Simulation summary

1. 2H-CuGaO₂ in No. 194: r²SCAN (remark: without LO-TO splitting) ω_max(Γ) 770 cm⁻¹ [observed: CuGaO2 (rhombohedral delafossite, R-3m): highest zone-centre phonon = 729 cm⁻¹ (Raman spectroscopy)]